DFT results

When trigonal ordered Ga0.5Al0.5P (P3m1, No. 156) is calculated with DFT-PBEsol, the elastic stiffness coefficient c33 is 181.2 GPa, the elastic stiffness coefficient c44 is 38.68 GPa, the Voigt-Reuss-Hill Poisson ratio ν_VRH is 0.264, the empirical-model Hv is 7.229 GPa, the longitudinal wave speed c_L in a polycrystal is 6.787 km s⁻¹ and the speed of sound (shear waves, polycrystal) is 3.841 km s⁻¹.
We ran DFT-PBEsol on K3Cl2Br (I4/mmm) and found that its elastic stiffness coefficient c33 is 40.90 GPa, its elastic stiffness coefficient c44 is 5.89 GPa, its Voigt-Reuss-Hill Poisson ratio ν_VRH is 0.272, its longitudinal wave speed c_L in a polycrystal is 3.572 km s⁻¹, its speed of sound (shear waves, polycrystal) is 2.001 km s⁻¹ and its Debye temperature from elastic wave velocities is 208.8 K.
When rhombohedral strontium titanium trioxide (SrTiO3) (R3m, No. 160) is calculated with DFT-PBE, the elastic stiffness coefficient c33 is 234.0 GPa, the elastic stiffness coefficient c44 is 38.59 GPa, the Voigt-Reuss-Hill Poisson ratio ν_VRH is 0.307, the longitudinal wave speed c_L in a polycrystal is 6.454 km s⁻¹, the speed of sound (shear waves, polycrystal) is 3.405 km s⁻¹ and the Debye temperature from elastic wave velocities is 490.5 K. In the lab, SrTiO3 (Pm-3m) shows a Poisson's ratio of 0.237 and a Debye temperature of 515 K (from heat capacity below 9 K, on a single crystal). In the lab, SrTiO3 (perovskite, Pm-3m) shows a longitudinal speed of sound of 8.03 km/s (isotropic aggregate) and a transverse speed of sound of 4.77 km/s (isotropic aggregate value).
When hexagonal ScH2Cl (P6/mmm, No. 191) is calculated with DFT-PBE, the elastic stiffness coefficient c33 is 257.9 GPa, the elastic stiffness coefficient c44 is 11.26 GPa and the Voigt-Reuss-Hill Poisson ratio ν_VRH is 0.282.
When rhombohedral potassium yttrium tetrafluoride (KYF4) (R-3m, No. 166) is calculated with DFT-PBE, the elastic stiffness coefficient c33 is 68.95 GPa and the elastic stiffness coefficient c44 is 25.39 GPa.
We ran DFT-PBEsol on wurtzite indium monophosphide and found that its elastic stiffness coefficient c33 is 130.2 GPa, its elastic stiffness coefficient c44 is 26.45 GPa, its Voigt-Reuss-Hill Poisson ratio ν_VRH is 0.294, its empirical-model Hv is 4.822 GPa, its longitudinal wave speed c_L in a polycrystal is 4.786 km s⁻¹ and its speed of sound (shear waves, polycrystal) is 2.587 km s⁻¹. In the lab, InP (F-43m) shows a Poisson's ratio of 0.36, a microindentation hardness of 4.1 GPa and a longitudinal speed of sound of 4.99 km/s. In the lab, InP (zincblende, F-43m) shows a transverse speed of sound of 3.1 km/s (300 K).
We ran rVV10 on hexagonal ordered W0.5Mo0.5Te2 (P-6m2, No. 187) and found that its elastic stiffness coefficient c33 is 50.29 GPa, its elastic stiffness coefficient c44 is 16.76 GPa and its Voigt-Reuss-Hill Poisson ratio ν_VRH is 0.221.
When trigonal Al5GaAs6 (P31m, No. 157) is calculated with DFT-PBE, the elastic stiffness coefficient c33 is 141.0 GPa, the elastic stiffness coefficient c44 is 32.01 GPa, the Voigt-Reuss-Hill Poisson ratio ν_VRH is 0.255, the empirical-model Hv is 5.868 GPa, the longitudinal wave speed c_L in a polycrystal is 5.538 km s⁻¹ and the speed of sound (shear waves, polycrystal) is 3.178 km s⁻¹.
We ran DFT-PBE on tetragonal ordered Ge0.75Si0.25 (P-4m2, No. 115) and found that its elastic stiffness coefficient c33 is 117.8 GPa, its elastic stiffness coefficient c44 is 61.26 GPa, its Voigt-Reuss-Hill Poisson ratio ν_VRH is 0.201, its empirical-model Hv is 7.636 GPa, its longitudinal wave speed c_L in a polycrystal is 5.512 km s⁻¹ and its speed of sound (shear waves, polycrystal) is 3.373 km s⁻¹.
We ran DFT-PBEsol on tetragonal zinc tin diarsenide (ZnSnAs2) (I-42d, No. 122) (in the unit cell of ZnGeAs2) and found that its elastic stiffness coefficient c33 is 125.3 GPa, its elastic stiffness coefficient c44 is 46.02 GPa, its Voigt-Reuss-Hill Poisson ratio ν_VRH is 0.351, its longitudinal wave speed c_L in a polycrystal is 4.829 km s⁻¹, its speed of sound (shear waves, polycrystal) is 2.313 km s⁻¹ and its Debye temperature from elastic wave velocities is 274.6 K. When unstrained ZnSnAs2 (I-42d) is measured, the transverse speed of sound is 2.49 km/s. When unstrained ZnSnAs2 (chalcopyrite, I-42d) is measured, the Debye temperature is 271 K.
When MgHgSeTe (R3m) is calculated with DFT-PBEsol, the elastic stiffness coefficient c33 is 60.93 GPa, the elastic stiffness coefficient c44 is 11.19 GPa, the Voigt-Reuss-Hill Poisson ratio ν_VRH is 0.354, the longitudinal wave speed c_L in a polycrystal is 3.201 km s⁻¹, the speed of sound (shear waves, polycrystal) is 1.521 km s⁻¹ and the Debye temperature from elastic wave velocities is 163.1 K.
When hexagonal Ti3SeS2 (P-6m2, No. 187) is calculated with GFN1-xTB (tight binding), the elastic stiffness coefficient c33 is 187.1 GPa, the elastic stiffness coefficient c44 is 44.56 GPa, the Voigt-Reuss-Hill Poisson ratio ν_VRH is 0.294, the longitudinal wave speed c_L in a polycrystal is 5.295 km s⁻¹, the speed of sound (shear waves, polycrystal) is 2.860 km s⁻¹ and the Debye temperature from elastic wave velocities is 373.6 K.
When tetragonal ordered Ca0.5Sr0.5SnO3 (P4/mmm, No. 123) is calculated with DFT-PBEsol, the elastic stiffness coefficient c33 is 313.6 GPa, the elastic stiffness coefficient c44 is 71.79 GPa, the Voigt-Reuss-Hill Poisson ratio ν_VRH is 0.266, the longitudinal wave speed c_L in a polycrystal is 6.911 km s⁻¹, the speed of sound (shear waves, polycrystal) is 3.901 km s⁻¹ and the Debye temperature from elastic wave velocities is 546.3 K.
We ran DFT-PBEsol on Li3NbO8 (I-42m) and found that its elastic stiffness coefficient c33 is 70.75 GPa, its elastic stiffness coefficient c44 is 16.43 GPa, its Voigt-Reuss-Hill Poisson ratio ν_VRH is 0.275, its longitudinal wave speed c_L in a polycrystal is 5.459 km s⁻¹, its speed of sound (shear waves, polycrystal) is 3.039 km s⁻¹ and its Debye temperature from elastic wave velocities is 460.7 K.
When tetragonal Zn3SeTe2 (I-4m2, No. 119) is calculated with r²SCAN+rVV10+SOC, the elastic stiffness coefficient c33 is 77.02 GPa, the elastic stiffness coefficient c44 is 35.28 GPa, the Voigt-Reuss-Hill Poisson ratio ν_VRH is 0.299, the longitudinal wave speed c_L in a polycrystal is 4.037 km s⁻¹, the speed of sound (shear waves, polycrystal) is 2.161 km s⁻¹ and the Debye temperature from elastic wave velocities is 242.0 K.
We ran DFT-PBEsol on Li2BiNbO6 (P4/m) and found that its elastic stiffness coefficient c33 is 395.4 GPa, its elastic stiffness coefficient c44 is 50.06 GPa, its Voigt-Reuss-Hill Poisson ratio ν_VRH is 0.267, its longitudinal wave speed c_L in a polycrystal is 6.369 km s⁻¹, its speed of sound (shear waves, polycrystal) is 3.588 km s⁻¹ and its Debye temperature from elastic wave velocities is 518.9 K.
We ran DFT-r2SCAN on hexagonal disodium telluride (Na2Te) (P6_3/mmc, No. 194) and found that its elastic stiffness coefficient c33 is 26.56 GPa and its elastic stiffness coefficient c44 is 12.59 GPa.
When trigonal InAl2As3 (P3m1, No. 156) is calculated with PBE+D4, the elastic stiffness coefficient c33 is 129.9 GPa and the elastic stiffness coefficient c44 is 30.34 GPa.
We ran DFT-PBEsol on rhombohedral Y3AlO6 (R3, No. 146) and found that its elastic stiffness coefficient c33 is 179.2 GPa, its elastic stiffness coefficient c44 is 74.40 GPa, its Voigt-Reuss-Hill Poisson ratio ν_VRH is 0.301, its longitudinal wave speed c_L in a polycrystal is 6.902 km s⁻¹, its speed of sound (shear waves, polycrystal) is 3.685 km s⁻¹ and its Debye temperature from elastic wave velocities is 528.5 K.
When rhombohedral AsPSeTe2 (R3m, No. 160) is calculated with PBE+D3(BJ), the elastic stiffness coefficient c33 is 51.62 GPa, the elastic stiffness coefficient c44 is 28.28 GPa, the Voigt-Reuss-Hill Poisson ratio ν_VRH is 0.224, the longitudinal wave speed c_L in a polycrystal is 3.788 km s⁻¹, the speed of sound (shear waves, polycrystal) is 2.260 km s⁻¹ and the Debye temperature from elastic wave velocities is 257.0 K.
We ran DFT (LDA) on hexagonal boron nitride (BN) (P-6m2, No. 187) and found that its elastic stiffness coefficient c33 is 41.93 GPa and its elastic stiffness coefficient c44 is 8.18 GPa.
When trigonal AgCuI2 (P3m1, No. 156) is calculated with DFT (LDA), the elastic stiffness coefficient c33 is 76.84 GPa and the elastic stiffness coefficient c44 is 5.29 GPa.
We ran BLYP on hexagonal ZrRuC (P-62m, No. 189) and found that its elastic stiffness coefficient c33 is 356.5 GPa and its elastic stiffness coefficient c44 is 108.0 GPa.
When trigonal LiInSeTe (P3m1, No. 156) is calculated with DFT-PBE, the elastic stiffness coefficient c33 is 52.52 GPa, the elastic stiffness coefficient c44 is 7.02 GPa, the Voigt-Reuss-Hill Poisson ratio ν_VRH is 0.334, the longitudinal wave speed c_L in a polycrystal is 3.073 km s⁻¹, the speed of sound (shear waves, polycrystal) is 1.533 km s⁻¹ and the Debye temperature from elastic wave velocities is 175.3 K.
We ran DFT-PBEsol on wurtzite cadmium(II) telluride (P6_3mc, No. 186) and found that its elastic stiffness coefficient c33 is 70.50 GPa, its elastic stiffness coefficient c44 is 11.42 GPa, its Voigt-Reuss-Hill Poisson ratio ν_VRH is 0.352, its longitudinal wave speed c_L in a polycrystal is 3.201 km s⁻¹, its speed of sound (shear waves, polycrystal) is 1.531 km s⁻¹ and its Debye temperature from elastic wave velocities is 157.7 K. Experiment gives CdTe (cubic, F-43m) a Debye temperature of 162 K (300 K). Experiment gives CdTe (zincblende, F-43m) a Poisson's ratio of 0.41, a longitudinal speed of sound of 3.4 km/s (300 K) and a transverse speed of sound of 1.7 km/s (300 K).
When hexagonal zinc monosulfide is calculated with DFT (LDA), the elastic stiffness coefficient c33 is 164.9 GPa and the elastic stiffness coefficient c44 is 30.61 GPa. As measured, it has a C33 of 140.8 GPa and a C44 of 28.6 GPa.
We ran DFT-PBEsol on 2H-elemental silicon and found that its elastic stiffness coefficient c33 is 211.6 GPa, its elastic stiffness coefficient c44 is 47.17 GPa, its Voigt-Reuss-Hill Poisson ratio ν_VRH is 0.233, its empirical-model Hv is 9.175 GPa, its longitudinal wave speed c_L in a polycrystal is 8.652 km s⁻¹ and its speed of sound (shear waves, polycrystal) is 5.106 km s⁻¹. In experiments on Si (Fd-3m), the Poisson's ratio is 0.223 (isotropic aggregate from single-crystal data) and the longitudinal speed of sound is 9 km/s (293 K). In experiments on Si (cubic, Fd-3m), the Knoop hardness is 1150 kgf/mm², or 11.28 GPa (298 K) and the transverse speed of sound is 5.3 km/s.
When trigonal CdGe2Br6 (P-3m1, No. 164) is calculated with DFT (LDA), the elastic stiffness coefficient c33 is 29.39 GPa, the elastic stiffness coefficient c44 is 7.29 GPa and the Voigt-Reuss-Hill Poisson ratio ν_VRH is 0.297.
We ran DFT-PBEsol on trigonal elemental sulfur (S) (P3_221, No. 154) and found that its elastic stiffness coefficient c33 is 119.6 GPa and its elastic stiffness coefficient c44 is 8.57 GPa.
When hexagonal TaW2MoS8 (P-6m2, No. 187) is calculated with GFN1-xTB (tight binding), the elastic stiffness coefficient c33 is 88.81 GPa, the elastic stiffness coefficient c44 is 7.89 GPa and the Voigt-Reuss-Hill Poisson ratio ν_VRH is 0.294.
We ran DFT-PBEsol on rhombohedral ordered ScIn0.5Ga0.5O3 (R3, No. 146) and found that its elastic stiffness coefficient c33 is 252.4 GPa, its elastic stiffness coefficient c44 is 74.12 GPa, its Voigt-Reuss-Hill Poisson ratio ν_VRH is 0.318, its longitudinal wave speed c_L in a polycrystal is 7.280 km s⁻¹, its speed of sound (shear waves, polycrystal) is 3.761 km s⁻¹ and its Debye temperature from elastic wave velocities is 557.3 K.
When stishovite (silicon(IV) oxide) (at 5 GPa) is calculated with DFT-PBEsol, the elastic stiffness coefficient c33 is 744.0 GPa and the elastic stiffness coefficient c44 is 251.6 GPa. In the lab, SiO2 (P42/mnm) at ambient pressure shows a C44 of 258 GPa (single crystal, Brillouin scattering). In the lab, SiO2 (stishovite (rutile structure), P42/mnm) at ambient pressure shows a C33 of 776 GPa (298 K).